First-principles data

Calculations on Al₂FeSi in P2₁/c, no. 14 (nonmagnetic calculation) with DFT-r2SCAN yield a ΔHf of -0.2 eV atom⁻¹.
Calculations on MgSe₄Ti₂ in Fd3̄m, no. 227 with DFT-r2SCAN yield a ΔHf of -1.3 eV atom⁻¹.
Calculations on InVTe3 in P21/m with r²SCAN+rVV10 yield a ΔHf of -0.4 eV atom⁻¹.
Calculations on Hf₇O₁₅Sr in P1̄, no. 2 with DFT-r2SCAN yield a ΔHf of -3.7 eV atom⁻¹.
Calculations on FeAl in P4/mmm with DFT-r2SCAN yield a ΔHf of -0.2 eV atom⁻¹. Measurements on FeAl (B2, Pm-3m) find a formation enthalpy of -12.2 kcal/mol.
With DFT-r2SCAN, we obtain for OsPaPt₃Sb₄Sc₃ in R3m, no. 160 a ΔHf of -1.0 eV atom⁻¹.
With r²SCAN+U, we obtain for AlF₇Mn in Pmmn, no. 59 a ΔHf of -3.1 eV atom⁻¹.
With r²SCAN+U, we obtain for O₁₂SiV₅ in P2/m, no. 10 a ΔHf of -2.5 eV atom⁻¹.
Calculations on O₆TiZr₂ in P2₁2₁2₁, no. 19 with DFT-r2SCAN yield a ΔHf of -3.5 eV atom⁻¹.
With DFT-r2SCAN, we obtain for Cr₂Li₂Se₅Sr in P3, no. 143 a ΔHf of -1.3 eV atom⁻¹.
With r²SCAN+rVV10, we obtain for La2SnO4 in P31 a ΔHf of -2.9 eV atom⁻¹.
With DFT-r2SCAN, we obtain for BrCa₁₀ClCs₄F₂₂ in Amm2, no. 38 (nonmagnetic calculation) a ΔHf of -3.8 eV atom⁻¹.
Calculations on CdGeMnO₄ in P4₁22, no. 91 with r²SCAN+U+rVV10 yield a ΔHf of -1.8 eV atom⁻¹.
Calculations on N₆Ti₂WZr in Pmm2, no. 25 with DFT-r2SCAN yield a ΔHf of -1.1 eV atom⁻¹.
Calculations on In₂Se₅Si in Cmc2₁, no. 36 with r²SCAN+rVV10 yield a ΔHf of -0.6 eV atom⁻¹.
With DFT-r2SCAN, we obtain for FRhSe₃Sr₂ in C2/m, no. 12 a ΔHf of -1.9 eV atom⁻¹.
Calculations on W2ReOs2C in P-6m2 with DFT-r2SCAN yield a ΔHf of 0.0 eV atom⁻¹.
Calculations on NiScSi₂ in Cmcm, no. 63 with DFT-r2SCAN yield a ΔHf of -0.8 eV atom⁻¹.
Calculations on sanmartinite (zinc tungstate) with B3LYP yield a ΔHf of -2.1 eV atom⁻¹. Experimentally, ZnWO4 (P2/c) has a formation enthalpy of -1231 kJ/mol (298 K, Kubaschewski's thermochemical tables).
Calculations on InLaNiO₆Ru in R3, no. 146 with r²SCAN+U yield a ΔHf of -2.0 eV atom⁻¹.
With r²SCAN+rVV10, we obtain for Y2FeS4 in P-1 a ΔHf of -1.8 eV atom⁻¹.
Calculations on CuNbSbSi in P1, no. 1 with r²SCAN+rVV10 yield a ΔHf of -0.3 eV atom⁻¹.
With DFT-r2SCAN, we obtain for AlInO₅Sr₂ in Ima2, no. 46 a ΔHf of -2.8 eV atom⁻¹.
Calculations on LaN₄ScSr₃ in C2/c, no. 15 with DFT-r2SCAN yield a ΔHf of -1.2 eV atom⁻¹.